Simulation summary

HSE06 gives H$_{4}$GeNCl$_{3}$ (R3, no. 146) (lattice parameters set to H$_{4}$SnNCl$_{3}$ values) a calculated band gap of 3.76 eV.
PBEsol predicts that AlBN$_{2}$ (P-4m2, no. 115) ((110) biaxial strain, ε = -1.5%) has an a of 2.790 Å, a lattice parameter c of 8.100 Å, a density of 3.467 g/cm3, an average nearest-neighbor distance of 1.702 Å, a min. N–1NN distance of 1.628 Å and a first-shell N bond distance (max.) of 1.830 Å.
r²SCAN predicts that Sn$_{2}$Ru (Fm-3m, no. 225) has a ΔH$_{f}$ of -0.03 eV/atom.
r²SCAN predicts that CrLiCs$_{2}$H$_{6}$ (P-3m1, no. 164) ((0001)-layered antiferromagnetic order) has a volume of 17.0 Å3/atom.
rev-vdW-DF2 predicts that montroydite (HgO) (Pnma) (-0.8% biaxial strain in the (010) plane) has a calculated band gap of 1.08 eV. When unstrained HgO (Pnma) is measured, the band gap is 2.15 eV (300 K).
r2SCAN+D3(BJ) gives C$_{7}$H$_{5}$Br$_{2}$NO$_{2}$ (P-1, no. 2) (uniaxial strain ε = +1% along [010]) (remark: doubtful) a CBM effective mass of 5.84 m0.
ωB97X gives Zn2Hg2SSe3 (P3m1) (on the lattice of Cd2Hg2SSe3) a calculated band gap of 4.65 eV.
LDA predicts that In$_{3}$AsSb$_{2}$ (P-3m1, no. 164) (ordered, space group P-3m1, 33% unlike pairs) has a near-Fermi-level density of states (DOS, window half-width ≈ 0.4 eV) of 0.553 states/eV per atom.
HSE06 predicts that Ti2Ta2Ru2Co3Ni3 (R3m) has a near-Fermi-level density of states (DOS, window half-width ≈ 0.4 eV) of 0.802 states/eV per atom.
PET-OMat-S (machine-learned potential) gives Pd$_{6}$CoFe (P4/mmm, no. 123) (remark: without LO-TO splitting) an ω$_{max}$(Γ) of 208 1/cm.
sX-LDA predicts that YPd2Sb (Fm-3m) has a near-Fermi-level density of states (DOS, window half-width ≈ 0.2 eV) of 0.178 states/eV per atom and a mean magnitude of the group velocity on the Fermi surface of 6.828 10⁵ m/s.
LDA predicts that Ti4Ir2Si3Ge (Amm2) has a near-Fermi-level density of states (DOS, window half-width ≈ 0.4 eV) of 0.578 states/eV per atom.
r²SCAN predicts that Au$_{2}$K$_{2}$SeS$_{5}$ (C2, no. 5) has a volume of 27.4 Å3/atom.
PBEsol gives TiW (P4/mmm) a volume of 15.5 Å3/atom.
r²SCAN predicts that Cu$_{2}$MgSiS$_{4}$ (Pmn2$_{1}$, no. 31) ((001) biaxial strain, ε = +0.5%) has a volume of 18.7 Å3/atom. Measurements on unstrained Cu2MgSiS4 (Pmn21) find a volume of 18.83 Å³/atom (293 K, diffraction).
SevenNet-0 (machine-learned potential) predicts that Ca$_{5}$P$_{8}$ (C2/m, no. 12) has a volume of 22.6 Å3/atom.
r²SCAN gives ilmenite NiTiO3 (R-3) (at 12 GPa) a magnetic moment per atom of 0.40 μB/atom. Experiment gives NiTiO3 (R-3) at ambient pressure a saturation moment per atom of 0.446 μB (in a saturating field, 1.5 K, pulsed-field magnetisation).
SevenNet-0 (machine-learned potential) gives Ni$_{3}$Pt$_{2}$Mn$_{3}$Fe$_{8}$ (Amm2, no. 38) (remark: doubtful: it relaxed to a cell whose proportions differ from the given one's by over 8%) a lowest optical-branch frequency at the BZ center (negative for an imaginary mode) of 62.05 1/cm.
r2SCAN+D3(BJ) predicts that Zr$_{2}$HfS$_{4}$Se$_{2}$ (P-3m1, no. 164) has an a of 3.690 Å, a lattice parameter c of 17.88 Å, a density of 5.096 g/cm3 and an average nearest-neighbor distance of 2.581 Å.
HSE06 gives Mg$_{2}$PbSe$_{2}$Te (Immm, no. 71) (uniaxial strain ε = +2.25% along [001]) an a of 4.032 Å, a b of 6.097 Å, a lattice parameter c of 12.69 Å, a density of 5.761 g/cm3, an average nearest-neighbor distance of 2.793 Å and a min. Mg–1NN distance of 2.667 Å.
MACE-MPA-0 (machine-learned potential) predicts that SnGe$_{2}$SiO$_{8}$ (P-4, no. 81) has a Hill-averaged shear modulus G$_{H}$ of 14.63 GPa, a polycrystalline Young's modulus (Hill) of 37.31 GPa, an elastic stiffness coefficient c$_{11}$ of 60.63 GPa, an elastic stiffness coefficient c$_{12}$ of -7.85 GPa, an elastic stiffness coefficient c$_{13}$ of 23.53 GPa and an elastic stiffness coefficient c$_{33}$ of 62.97 GPa.
optB88-vdW predicts that Nb2VN3 (R32) (+2.4% uniaxial strain along [1-100], other dimensions held) has a near-Fermi-level density of states (DOS, window half-width ≈ 0.2 eV) of 0.152 states/eV per atom.
r²SCAN predicts that BiIn$_{5}$Ag$_{2}$Ni$_{2}$ (P3m1, no. 156) (under an applied pressure of 1 GPa) has an a of 4.530 Å, a lattice parameter c of 11.75 Å, a density of 8.874 g/cm3, an average nearest-neighbor distance of 2.757 Å, a min. In–1NN distance of 2.633 Å and a first-shell In bond distance (max.) of 3.472 Å.
PBEsol gives wurtzite ZnS (P63mc) (started as wurtzite) a calculated direct gap E$_{g}$,dir of 2.155 eV. Experiment gives ZnS (P63mc) a band gap of 3.87 eV.
LDA predicts that TaV4W5 (P4/mmm) has a near-Fermi-level density of states (DOS, window half-width ≈ 0.2 eV) of 0.779 states/eV per atom.
r²SCAN predicts that Co$_{3}$RhRu$_{3}$ (R3m, no. 160) (remark: doubtful) has a volume of 12.7 Å3/atom.
r²SCAN gives NaC (P-6m2) a ΔH$_{f}$ of 2.30 eV/atom. When NaC (I41/acd) is measured, the formation enthalpy is 8.59 kJ/mol (at 298 K, from a table of selected values).
PET-OMat-S (machine-learned potential) gives Au$_{3}$Pd$_{4}$Nb (I4/mmm, no. 139) a volume of 16.5 Å3/atom.
PBEsol gives Ce2GaAl4Si (Amm2) a calculated band gap of 0.00 eV.
r²SCAN predicts that PbSnZn$_{2}$As$_{2}$Sb$_{2}$ (P1, no. 1) has a ΔH$_{f}$ of -0.09 eV/atom.
BEEF-vdW predicts that Bi$_{2}$SeTe$_{2}$ (R3m, no. 160) has a calculated band gap of 0.52 eV. Experiment gives Bi2SeTe2 (R-3m) a band gap of 0.29 eV (maximum of Bi2Te3-Bi2Se3 solid solutions, near this composition).
OFR2 gives Mg3La3Pt2Zn (P-62m) a near-Fermi-level density of states (DOS, window half-width ≈ 0.2 eV) of 0.677 states/eV per atom.